DFT results

At the PBE level, the Pd4Ni2Si3(0 1 0) surface [Amm2, orthorhombic] (5.3 Å film) shows a computed energy band gap of 0.0 eV. According to PBE+D3(BJ), an iodine-for-tellurium substitution (site 2 of 3) in As2Te3 (arsenic tritelluride) [C2/m, monoclinic] (1 in 18) (remark: doubtful) has a substitution energy E_sub of -0.3 eV. According to PBE, a 2D sheet of GeCrTe3 has an E_vac − E_CBM of 4.6 eV. At the LDA level, a 2D sheet of 2H-lanthanum dibromide (4 layers) shows an electronic DOS in a window of about ±0.2 eV centered on the Fermi energy of 1.428 states/eV per atom. Experiment gives BP (F-43m) a smallest direct gap of 4.25 eV (film, photo- and electroreflectance). At the r2SCAN+rVV10 level, the c-boron phosphide(1 1 0) surface (11.3 Å film) shows a computed lowest direct bandgap of 1.369 eV. According to HSE06, the ordered CdSe0.5Te0.5(11-20) surface [P3m1, trigonal] (6.8 Å film) has an E_vac − E_VBM of 6.1 eV. At the rev-vdW-DF2 level, a 2D sheet of SnGeBi4Te8 [C2/m, monoclinic] (1 layer) shows an average nearest-neighbor distance of 3.057 Å, a distance between the outermost atomic planes of 11.22 Å, a cell parameter a of 4.374 Å and a cell length b of 7.591 Å. At the PBEsol level, a 2D sheet of ZrSe3 (zirconium triselenide) shows a formation energy from the elements of -1.1 eV atom⁻¹.